DFT results

monoclinic MnCdSe$_{2}$ (space group No. 12); GGA-PBE; net spin moment: 0.00 μB per atom
tetragonal Ga$_{2}$FeTe$_{4}$ (space group No. 111), ε$_{biax}$ = +2% in the (001) plane; LDA; net spin moment: 0.00 μB per atom
trigonal CrSeTe (space group No. 156), +2.25% shear, axes [0001] and [11$\bar{2}$0]; rev-vdW-DF2; net spin moment: 0.78 μB per atom
CoAgInSb (space group Pmn21); r2SCAN+rVV10; net spin moment: 0.26 μB per atom
orthorhombic MoNbO$_{5}$ (space group No. 38), ε$_{biax}$ = -2.25% in the (001) plane; GGA-PBEsol (remark: doubtful); net spin moment: 0.03 μB per atom
rhombohedral MnCoO$_{3}$ (space group No. 148); LDA; net spin moment: 0.00 μB per atom [expt.: saturation moment per atom = 0.144 μB (ilmenite, extrapolated to 0 K and infinite field)]
rhombohedral yttrium orthoferrite (space group No. 167); GGA-PBE; net spin moment: 0.43 μB per atom
orthorhombic PdPtFeMn (space group No. 65), ε$_{biax}$ = -1% in the (001) plane; GGA-PBEsol; net spin moment: 1.78 μB per atom
monoclinic NiPdPtFe (space group No. 10), +4.5% [100] uniaxial strain, lateral dimensions fixed; GGA-PBE; net spin moment: 1.16 μB per atom
Mn3GaN (space group Pm-3m), +3.6% shear strain between [110] and [001]; LDA; net spin moment: 0.58 μB per atom
rhombohedral CuNiCo$_{3}$ (space group No. 160), -0.8% [0001] uniaxial strain; GGA-PBEsol; net spin moment: 1.11 μB per atom
ZnMn2S4 (space group Fd-3m); GGA-PBEsol; net spin moment: 0.59 μB per atom
rhombohedral Co$_{4}$NbTa (space group No. 166), +4.5% equibiaxial strain in (0001), other strain components zero; GGA-PBEsol; net spin moment: 0.27 μB per atom
CrBr3, sheet; PW91; net spin moment: 0.75 μB per atom
BiRuFe2O6 (space group R3); AM05; net spin moment: 0.10 μB per atom
tetragonal Mo$_{2}$NaO$_{4}$ (space group No. 141); GGA-PBEsol; net spin moment: 0.00 μB per atom
tetragonal Pt$_{3}$Co$_{3}$Fe$_{2}$ (space group No. 115), ε$_{biax}$ = +0.8% in the (001) plane; AM05; net spin moment: 1.49 μB per atom
BaSrRhO4 (space group I4mm); GGA-PBE (remark: doubtful); net spin moment: 0.15 μB per atom
tetragonal Ni$_{3}$Mn$_{2}$Fe (space group No. 99); GGA-PBEsol; net spin moment: 0.90 μB per atom
RuNi2Cu2 (space group C2/m), +1.5% biaxial strain in the (100) plane; GGA-PBEsol; net spin moment: 0.37 μB per atom
Mn5Sn3 (space group P63/mcm); GGA-PBE; net spin moment: 1.87 μB per atom [expt.: Mn5Sn3 (hexagonal NiIn type, P63/mmc): saturation moment per atom = 0.769 μB]
orthorhombic MnRuO$_{4}$ (space group No. 65); GGA-PBE (remark: doubtful); net spin moment: 0.26 μB per atom
double perovskite CoFeSr$_{2}$O$_{6}$ (space group No. 225); SCAN; net spin moment: 0.57 μB per atom [expt.: SrFe0.5Co0.5O3 (alloy, Pm-3m): saturation moment per atom = 0.6 μB]
monoclinic Cu$_{2}$Ag$_{2}$TeO$_{6}$ (space group No. 12); GGA-PBEsol; net spin moment: 0.00 μB per atom